Computed values

Ga2AlBN4 (P-42m) by HSE => cell volume per atom 9.5 Å3/atom
InPd2Mn (No. 225), (001) biaxial strain, ε = -0.75% by r²SCAN => magnetization M 1.11 μB per atom
HgMnSeTe (No. 8) by GGA-PBEsol => cell volume per atom 28.7 Å3/atom
CuIrNi2Al4 (Pmm2) by MACE-MPA-0 (machine-learned potential) => lowest zone-centre optic mode frequency (negative when imaginary) 55.35 cm⁻¹
PtHfSi (No. 216) by MACE-MPA-0 (machine-learned potential) => cell volume per atom 18.8 Å3/atom; vs experimental value: PtHfSi (Pnma): volume 15.91 Å³/atom (diffraction)
In3Cu3NbTa (No. 99) by PET-OMAD-S (machine-learned potential) => cell volume per atom 16.8 Å3/atom
HgZn7S6Se2 (P3m1) by r²SCAN => lowest zone-centre optic mode frequency (negative when imaginary) 22.35 cm⁻¹, κl,avg (300 K) 4.222 W/m·K, lattice thermal conductivity κ⊥ (normal to c) at 300 K 5.455 W/m·K, average lattice thermal conductivity of the isotopically pure crystal at 300 K 4.401 W/m·K
SnVTi2 (No. 40) by AM05 (remark: doubtful: it includes the strain energy of another functional's geometry) => enthalpy of formation -0.24 eV atom⁻¹
LaAlO3 (P21/m) by GGA-PBEsol (remark: without LO-TO splitting) => ω_max(Γ) 720 cm⁻¹
Sr2BaSiO5 (No. 69) by rigid-ion Morse (force field) => elastic-constant Debye temperature TD 346.9 K
AuRb2F (No. 63) by WC => computed bandgap 0.00 eV
Cu4ScMg (No. 216), [111] axis strained uniaxially by -1% by WC => average DOS within approximately ±0.2 eV of the Fermi level 0.528 states/eV per atom
GaAl3As2PSb (Pm), +0.5% biaxial strain in the (001) plane by r²SCAN (remark: without LO-TO splitting) => ω_max(Γ) 408 cm⁻¹
InZnSr4 (No. 123), [001] axis strained uniaxially by +2.4% by GGA-PBEsol => cell volume per atom 37.3 Å3/atom
GeSb3 (No. 166) by SevenNet-l3i5 (machine-learned potential) (remark: without LO-TO splitting) => ω_max(Γ) 153 cm⁻¹
half-Heusler HfRhSb (F-43m) by DD-PBE0 => computed minimum vertical band gap 1.920 eV
VTa4NbC6 (P-3m1) by r²SCAN => enthalpy of formation -0.69 eV atom⁻¹
BiTa2K3O9 (No. 164), (0001) biaxial strain, ε = +2.25% by GGA-PBEsol => cell volume per atom 13.6 Å3/atom
ordered GeS0.2Se0.6Te0.2 (No. 107) by r²SCAN => cell volume per atom 23.4 Å3/atom
RhWO4 (No. 65) by GGA-PBEsol => cell volume per atom 10.8 Å3/atom
TiNb2WN4 (P3m1) by GGA-PBEsol => cell volume per atom 10.2 Å3/atom
V5Ge (Cmmm) by r²SCAN => enthalpy of formation -0.22 eV atom⁻¹
L10 PdNi (No. 123) by r²SCAN (remark: doubtful) => cell volume per atom 12.9 Å3/atom
ZrScN (No. 187), (11-20) biaxial strain, ε = -1.5% by HSEsol => average DOS within approximately ±0.2 eV of the Fermi level 0.214 states/eV per atom, elastic strain energy 6.668 meV per atom, average in-plane stress (tensile positive) -4.734 GPa
Mo2WS5Te (No. 156), (0001) biaxial strain, ε = +1% by HSE06+D3(BJ) => cell volume per atom 17.7 Å3/atom
TlMgRbF4 (No. 107), (001) biaxial strain, ε = +1.2% by r²SCAN (remark: without LO-TO splitting) => ω_max(Γ) 458 cm⁻¹
SrBi2O6 (P-31m) by r²SCAN => computed bandgap 1.77 eV; vs experimental value: band gap 1.93 eV (PbSb2O6 type)
Sn2Pb3S3Se2 (No. 160), at 1 GPa by SevenNet-0 (machine-learned potential) => lowest zone-centre optic mode frequency (negative when imaginary) -30.37 cm⁻¹
Au3CuAg4P4 (No. 121) by GGA-PBEsol => average DOS within approximately ±0.4 eV of the Fermi level 0.372 states/eV per atom
Ca6SeTe3S2 (No. 5) by HSE => frequency of the highest optical mode at Γ in the computed cell 249.9 cm⁻¹, E_mix (ref. Ca6SeTe5 and Ca6SeS5, both C2/m) 43.06 meV per atom
ordered HfTeSe2.5S1.5 (No. 1) by SevenNet-l3i5+D3(BJ) (machine-learned potential) => enthalpy of formation -0.75 eV atom⁻¹
Rh2CuAl3 (P4/mmm) by PET-OMAD-S (machine-learned potential) (remark: without LO-TO splitting) => ω_max(Γ) 358 cm⁻¹